Calculated properties

r2SCAN gives a neutral phosphorus-on-antimony antisite defect (site 1 of 4) in In2Al3PSb4 [Imm2] (50-atom cell) a computed widest DOS gap near the Fermi level EF of 0.710 eV and a computed HOMO-LUMO gap of 0.710 eV.
HSE06 predicts that a neutral lanthanum vacancy in CsLa2CuSe4 [Cmcm] (32-atom cell) has a computed widest DOS gap near the Fermi level EF of 0.896 eV, a computed HOMO-LUMO gap of 0.426 eV, a net spin magnetisation per cell of 3 Bohr magnetons and a maximum atom-resolved spin moment of 0.313 Bohr magnetons.
HSE06 predicts that a neutral N vacancy (site 1 of 4) in Sc7AlN8 [P2/m] (32-atom cell) (remark: doubtful) has a computed widest DOS gap near the Fermi level EF of 0.511 eV.
PBEsol gives MgPb5S2Se4 [P-1] a computed widest DOS gap near the Fermi level EF of 0.503 eV and a computed HOMO-LUMO gap of 0.503 eV.
AM05 predicts that a neutral Ar interstitial in KMg2Cd2As3 [R-3m] (32-atom cell) has a computed widest DOS gap near the Fermi level EF of 0.223 eV and a computed HOMO-LUMO gap of 0.223 eV.
PBEsol predicts that Al substituting for Sn in AgSnAsTe3 [P21/m] (1 in 4) has a computed widest DOS gap near the Fermi level EF of 0.253 eV and a computed HOMO-LUMO gap of 0.000 eV.
r²SCAN+D4 gives a neutral aluminum vacancy in CuInAl4O8 [F-43m] (28-atom cell) a computed widest DOS gap near the Fermi level EF of 2.114 eV and a computed HOMO-LUMO gap of 0.000 eV.
Experiment gives undoped BiPO4 (phase not stated) a band gap of 3.85 eV. AK13 predicts that Se substituting for O (site 2 of 2) in BiPO4 [Cmcm] (6.25% Se) has a computed widest DOS gap near the Fermi level EF of 4.212 eV and a computed HOMO-LUMO gap of 4.212 eV.
HSE06 predicts that a neutral aluminum interstitial in In3Al5P8 [R3m] (48-atom cell) has a computed widest DOS gap near the Fermi level EF of 0.853 eV and a computed HOMO-LUMO gap of 0.000 eV.
In the lab, undoped Cu2CdSnSe4 (I-42m) shows a band gap of 0.89 eV. HISS gives a manganese-for-copper substitution in stannite copper cadmium tin selenide [I-42m] (10% Mn) (remark: doubtful: the moment doesn't fit the electron count, so bands are partly filled on this k-mesh) a computed widest DOS gap near the Fermi level EF of 1.042 eV, a computed HOMO-LUMO gap of 0.000 eV, a net spin magnetisation per cell of 4.75 Bohr magnetons and a maximum atom-resolved spin moment of 4.584 Bohr magnetons.
r²SCAN+rVV10 predicts that a selenium-for-antimony substitution in Cs2SnSb2 [C2/c] (1 in 12) has a computed widest DOS gap near the Fermi level EF of 0.366 eV and a computed HOMO-LUMO gap of 0.366 eV.
In experiments on undoped CuGeO3 (Pmma), the optical gap is 3.5 eV (roughly, at an unstated temperature, from the absorption edge). r²SCAN50 gives an antimony-for-germanium substitution in orthorhombic copper germanate [Pmma] (25% Sb) (remark: not the ground state; doubtful: the moment doesn't fit the electron count, so bands are partly filled on this k-mesh) a computed widest DOS gap near the Fermi level EF of 3.492 eV, a computed HOMO-LUMO gap of 0.000 eV, a net spin magnetisation per cell of 3.5 Bohr magnetons and a maximum atom-resolved spin moment of 0.870 Bohr magnetons.
r²SCAN+D3(BJ)-ATM gives an iodine-for-chlorine substitution (site 1 of 2) in Na2CdSnCl6 [R3] (1 in 24) a computed widest DOS gap near the Fermi level EF of 3.044 eV and a computed HOMO-LUMO gap of 3.044 eV.
r²SCANh predicts that ScInF4 [P-1] has a computed widest DOS gap near the Fermi level EF of 3.741 eV and a computed HOMO-LUMO gap of 3.741 eV.
When BaLa2MnS5 (I4/mcm) is measured, the ordered moment is 4.21 μB (for Mn, at 7 K, by neutron diffraction, on a powder). HSE06 predicts that BaLa2MnS5 [I4/mcm] (remark: not the ground state) has a computed widest DOS gap near the Fermi level EF of 1.711 eV, a computed HOMO-LUMO gap of 1.711 eV and a maximum atom-resolved spin moment of 4.182 Bohr magnetons.
DD-r²SCANH gives a neutral arsenic vacancy in Ca2AsH [Cmcm] (32-atom cell) (remark: doubtful) a computed widest DOS gap near the Fermi level EF of 0.735 eV.
HSE06 predicts that FrTlCl3 [R-3] (remark: doubtful) has a computed widest DOS gap near the Fermi level EF of 2.191 eV.
r²SCAN+D4 predicts that a neutral Cs vacancy (site 1 of 3) in Cs3RbTe2 [P-4m2] (24-atom cell) has a computed widest DOS gap near the Fermi level EF of 2.243 eV and a computed HOMO-LUMO gap of 0.000 eV.
r²SCAN+rVV10 gives a phosphorus-for-selenium substitution (site 3 of 3) in W3MoSe3Te5 [Cm] (1 in 6) a computed widest DOS gap near the Fermi level EF of 0.316 eV and a computed HOMO-LUMO gap of 0.000 eV.
M06-SX gives a neutral titanium vacancy in Fr4TiSe4 [I-42m] (36-atom cell) (remark: doubtful: differences from other cells or methods may come from unequal k-meshes, smearings or other settings) a computed widest DOS gap near the Fermi level EF of 0.682 eV and a computed HOMO-LUMO gap of 0.645 eV.
HSE06 gives a neutral lanthanum vacancy in LaY3O6 [R3] (70-atom cell) a computed widest DOS gap near the Fermi level EF of 3.719 eV, a computed HOMO-LUMO gap of 1.937 eV, a net spin magnetisation per cell of 3 Bohr magnetons and a maximum atom-resolved spin moment of 0.736 Bohr magnetons.
r²SCAN0 gives Hg substituting for Cd in Cu2CdSiSe4 [Pmn21] (1 in 4) a computed widest DOS gap near the Fermi level EF of 2.278 eV and a computed HOMO-LUMO gap of 2.278 eV.
In experiments on Si0.5Ge0.5 (alloy, amorphous), the optical gap is 1.43 eV (film, hydrogenated a-Si,Ge:H, about 50 at.% Ge, magnetron sputtered, Tauc plot). HSE06 predicts that an arsenic-for-germanium substitution (next to 1 Ge and 3 Si) in SiGe [P21/m] (25% As) has a computed widest DOS gap near the Fermi level EF of 0.631 eV and a computed HOMO-LUMO gap of 0.000 eV.
HSE06 predicts that a neutral oxygen vacancy (site 6 of 6) in KZnB3O6 [P-1] (44-atom cell) has a computed widest DOS gap near the Fermi level EF of 5.002 eV and a computed HOMO-LUMO gap of 5.002 eV.